First-principles data

DFT-r2SCAN gives orthorhombic SrHfO₃(100) surface (space group Pnma, no. 62) (8.7 Å film) a mean distance to the nearest neighbour of 2.105 Å, a distance between the film's outermost nuclei of 7.630 Å and a shortest distance between two atoms of 1.922 Å. DFT-r2SCAN gives YSc₄AlN₆ (space group C2/m, no. 12) a volume of 11.6 Å³ per atom. DFT-r2SCAN predicts that Mo₂WO₉ (space group Cmmm, no. 65) (remark: doubtful: the gap is so narrow that the bands may be inverted) has a hole mass (harmonic mean over directions) of 1.844 m_e. LAK gives a substitutional Pb impurity at the In site (next to 2 As, 1 P and 1 Sb) in ordered InP₀.₃₇₅As₀.₂₅Sb₀.₃₇₅ (space group Pm, no. 6) (6.25% Pb) a calculated gap between filled and empty levels of 0.000 eV. DFT (LDA) predicts that the neutral Sn vacancy in GeSiCSn (space group R3m, no. 160) (28-atom cell, from the pure elements) (remark: doubtful: it includes the strain energy of another functional's geometry) has a formation energy of 3.96 eV. DFT-r2SCAN predicts that S substituting for N (site 6 of 6) in InAlN2 (space group Cm) (1 in 18) has a lattice constant a of 12.36 Å, a lattice constant b of 3.330 Å, a lattice constant c of 8.066 Å, a mean distance from the doped site to its 4 nearest neighbours of 2.389 Å and a change in volume per atom of 3.748 %. HSE06@PBE predicts that the (11-20) surface of LiBSe2 (space group P3m1) (5.3 Å film) has a calculated smallest direct gap of 2.227 eV. PET-OMat-S (machine-learned potential) predicts that HfCoNiSi2 (space group I-4m2) (remark: without LO-TO splitting) has a highest zone-center phonon of 508 cm⁻¹. DFT-PBEsol gives AuCuSnBi(112̄0) surface (space group P3m1, no. 156) (8.7 Å film) a work function of 4.48 eV. PET-OMat-S (machine-learned potential) predicts that Ti₂CN(110) surface (space group P4/mmm, no. 123) (4.2 Å film) has a surface energy of 1.48 J/m². EAM (force field) predicts that Fe₂Ni(101̄0) surface (space group P3̄m1, no. 164) (3.5 Å film) has a surface energy of 1.82 J/m². DFT-PBE gives a sheet of AgP2VSe6 (space group C2) (1 layer) an ionization energy of 4.94 eV. DFT-PBEsol predicts that IrPdGe(100) surface (space group P4/nmm, no. 129) (9.7 Å film) (remark: doubtful: it includes the strain energy of another functional's geometry) has a surface energy of 1.60 J/m². DFT-PBE predicts that L12 PtNi₃ (space group Pm3̄m, no. 221) has a density of states within about 0.4 eV of the Fermi level of 1.491 states/eV per atom, a spin polarisation near the Fermi level of -50.22 % and a largest spin moment on one atom of 0.685 μB. EAM (force field) predicts that fluorite-type Al₂Cu has a volume of 15.2 Å³ per atom. When Al2Cu (I4/mcm) is measured, the volume is 14.96 Å³/atom (diffraction). DFT-PBEsol predicts that fluorite-type CoSi₂ has a density of states within about 0.4 eV of the Fermi level of 0.352 states/eV per atom.